Crystal; Space group; System; Theory; Remark; Result; experiment
Au9Ag2CuIn3; P3m1; -; GGA-PBE; -; DOS within ~0.4 eV of E_F 0.327 states/eV per atom; -
TaFeBa2O6; Fm-3m; -; HSE; -; net magnetization 0.50 Bohr magnetons per atom; -
GaInO3; R32; -; PET-OMat-S (machine-learned potential); -; atomic volume 11.6 Å³ per atom; GaInO3 (P63/mmc): volume = 11.42 Å³/atom (diffraction)
2H-WSe2; P63/mmc; -0.8% biaxial strain in the (0001) plane; PBE+D3(BJ); -; "a 3.254 Å; unit-cell edge length c 12.83 Å; mass density 9.645 g/cm3; mean nearest-neighbour distance 2.531 Å; shortest W–X distance (X in the first shell) 2.531 Å; maximum first-shell bond length around tungsten 2.531 Å"; "unstrained WSe2 (2H, P63/mmc): density = 9.4 g/cm³; unstrained WSe2 (hexagonal, P63/mmc): a = 3.29, c = 12.95 Å"
Ti2CSn; P63/mmc; lattice fixed to that of Hf2CSn; GGA-PBE; -; lowest zone-center optical phonon frequency (negative if imaginary) 45.90 cm^-1; -
HfTi2O5; Cm; -; MACE-MPA-0 (machine-learned potential); without LO-TO splitting; highest Γ-point phonon frequency 594 cm^-1; -
CsCl-type AuCs; Pm-3m; -; GGA-PBE; -; calculated E_gap 1.09 eV; optical gap = 2.5 eV (strong excitonic absorption threshold, weaker absorption at lower energies, optical absorption)
Ta2W; Fmmm; -; PET-OMat-S (machine-learned potential); -; formation enthalpy -0.03 eV atom⁻¹; -
ZnPbSSe; Pmm2; -; PET-MAD-S 1.6 (machine-learned potential); -; lowest zone-center optical phonon frequency (negative if imaginary) 43.09 cm^-1; -
ZnMg3O4; Pmmm; -1% strain applied along the [100] axis; WC; -; calculated lowest direct band-gap energy E_dir 3.467 eV; -
Rh; Fm-3m; -; PW91+SOC; -; "DOS within ~0.2 eV of E_F 1.274 states/eV per atom; Fermi-surface average of v_F 6.076 10⁵ m/s"; -
Nb3P; I-42m; -; GGA-PBEsol; -; formation enthalpy -0.68 eV atom⁻¹; -
MgHgSeTe; R3m; -; PET-MAD-S 1.6 (machine-learned potential); without LO-TO splitting; highest Γ-point phonon frequency 249 cm^-1; -
Ge4Sn; I-4m2; -; GFN1-xTB (tight binding); -; "G_VRH 27.65 GPa; Young's modulus E in the Hill approximation 72.98 GPa; elastic stiffness constant C11 104.2 GPa; elastic stiffness constant C12 45.08 GPa; elastic stiffness constant C13 53.34 GPa; elastic stiffness constant C33 95.76 GPa"; -
Y3Sc2In3N8; Cm; +3% biaxial strain in the (010) plane; r²SCAN; -; calculated E_gap 1.37 eV; -
BaSrTi2O6; P4/mmm; -; HSEsol; -; calculated lowest direct band-gap energy E_dir 3.439 eV; BaSrTi2O6 (alloy, Pm-3m): smallest direct gap = 3.96 eV (film, optical transmittance)
Bi2MnAlO6; P4/mmm; -; LDA; -; atomic volume 10.6 Å³ per atom; -
GeSn5N8; Pm; ε_biax = +3% in the (001) plane, all other strains zero; MACE-MPA-0 (machine-learned potential); -; "E_strain 23.98 meV/atom; mean in-plane stress σ_∥ (positive = tensile) 7.233 GPa"; -
Heusler MnRh2Sn; Fm-3m; -; RPBE; -; "DOS within ~0.2 eV of E_F 0.472 states/eV per atom; Fermi-surface average of v_F 4.285 10⁵ m/s; spin polarization near E_F 11.40 %; max. atomic spin moment m_s 3.779 μ_B"; -
MnNaO2; P-1; under an applied pressure of 4.5 GPa; PET-OMat-S+D3(BJ) (machine-learned potential); -; atomic volume 10.5 Å³ per atom; MnNaO2 (C2/m) at ambient pressure: volume = 10.70 Å³/atom (diffraction)
Ta2Se3Te; P3m1; -; GGA-PBE; doubtful: it includes the strain energy of another functional's geometry; formation enthalpy -0.66 eV atom⁻¹; -
rock-salt CrN; Fm-3m; -; GGA-PBE; not the ground state; "elastic stiffness constant C12 121.3 GPa; elastic stiffness constant C44 92.07 GPa; max. atomic spin moment m_s 2.382 μ_B; ν_VRH 0.283; polycrystalline longitudinal elastic wave velocity v_l 7.538 km/s; v_t (polycrystal) 4.149 km/s"; "ordered moment = 2.4 μB (for Cr, in the orthorhombic phase below the Néel point, by neutron diffraction); CrN (Fm-3m): Poisson's ratio = 0.22 (film)"
rutile GeO2; -; -; MACE-MPA-0 (machine-learned potential); -; atomic volume 9.7 Å³ per atom; volume = 9.26 Å³/atom (diffraction)
Fe5CoSe6; P-3m1; +1.5% uniaxial strain along [11-20], other dimensions held; GGA-PBE; -; net magnetization 1.09 Bohr magnetons per atom; -